formula & space group & theory & result & experiment \\
\hline
CaMgBeN2 & I4mm & r2SCAN meta-GGA & magnetic moment per atom 0.00 Bohr magnetons per atom & - \\
Cs2KYF6 & #225 & r²SCAN+rVV10 & average volume per atom 20.5 A^3/atom & volume = 21.06 Å³/atom (diffraction) \\
K2Sb2B2O7 & P-3m1 & r²SCAN+rVV10 & magnetic moment per atom 0.00 Bohr magnetons per atom & - \\
Ca(BF4)F & C2/c & r²SCAN+rVV10 & E_form -3.57 eV/atom & - \\
Na2TiGeO5 & Ima2 & r2SCAN meta-GGA & E_form -2.41 eV/atom & - \\
Ba2CdO2F2 & #139 & r²SCAN+rVV10 & average volume per atom 18.3 A^3/atom & - \\
Tl2Ba2O3 & #199 & r²SCAN, Reuss's bound at 300 K & BR (300 K, r2SCAN) 46.2 GPa & - \\
MgNi2RuB2 & P6222 & a learned potential, quasi-harmonic to first order, on a structure that the potential relaxed and DFT didn't & orientationally averaged coefficient of linear thermal expansion α at room temperature from a machine-learned interatomic potential 10.6 ×10⁻⁶ K⁻¹; linear thermal expansivity α averaged over 300–1000 K with a machine-learned force field 12.0 ×10⁻⁶ K⁻¹; mean Grüneisen constant at room temperature using a machine-learned force field 1.91; αV KT (300 K, ML potential) 6.09 MPa/K; αa(300 K) from a machine-learned interatomic potential 14.6 ×10⁻⁶ K⁻¹; coefficient of thermal expansion in the b direction at room temperature calculated with a machine learning interatomic potential 14.6 ×10⁻⁶ K⁻¹ & - \\
TlGaTe2 & I4/mcm & r2SCAN meta-GGA & electronic contribution to the dielectric constant 11.75 & - \\
Li11Si6As5Te22 & #5 & HSE06 hybrid DFT & computed band-gap energy 1.56 eV & - \\
Tl2SrS2 & #166 & r²SCAN, averaged at 300 K & ⟨mh*⟩ 0.40 m_e & - \\
rocksalt LaSe & #225 & r²SCAN+rVV10, Reuss's bound at 300 K & BR (300 K, r2SCAN) 72.5 GPa & bulk modulus = 74 GPa \\
PdAgAl4 & P4/mmm & r2SCAN meta-GGA & magnetic moment per atom 0.00 Bohr magnetons per atom & - \\
K3SbO3 & #198 & HSE06 hybrid DFT & computed band-gap energy 4.42 eV & - \\
Cd2IBr & #156 & HSE06 with spin-orbit coupling & HSE06 VBM valley splitting 46 meV; difference between the minimum direct gap and the fundamental gap (HSE06+SOC) 0.02 eV & - \\
CaZnAsH & #156 & DD-r²SCANH with spin-orbit coupling & offset of the lowest direct gap above the band gap computed with DD-r²SCANH 0.44 eV & - \\
Zn5SeS4 & #44 & HSE06 hybrid DFT & computed min. direct gap 2.89 eV; calculated density 4.31 g/cm3; energy relative to competing phases 6 meV per atom & - \\
Sc2Be2P3 & #166 & DFT (PBEsol) & logarithmically averaged phonon energy ħω_log 30.6 meV; product λ⟨ω²⟩ of EPC constant and mean square phonon frequency 200 meV² & - \\
TaNbN2Br2 & #25 & r²SCAN+rVV10 & calculated density 6.65 g/cm3; energy relative to competing phases 59 meV per atom; cohesion energy 5.79 eV/atom; density of states at the Fermi energy 0.22 per eV per atom & - \\
Ca4BiSbO & #107 & r2SCAN meta-GGA & average volume per atom 26.1 A^3/atom & - \\
BaHgSe2 & Cmc21 & HSE06 hybrid DFT & computed band-gap energy 1.61 eV & BaHgSe2 (Pmc21): band gap = 1.56 eV (optical diffuse reflectance spectroscopy) \\
RbAu3Se2 & #164 & r²SCAN+rVV10 & largest principal effective mass of holes 0.96 m_e; energy separation between the highest and second-highest valence bands at the VBM k-point 0.00 eV; minimum interband spacing to the next-higher band over near-edge electron states 1.07 eV; minimum splitting between the top two valence bands near the VBM 0.00 eV & - \\
AuSb6 & #148 & r2SCAN meta-GGA & E_form 0.03 eV/atom & - \\
ZnInPS & #160 & r2SCAN meta-GGA & conduction-band effective mass 0.16 m_e & - \\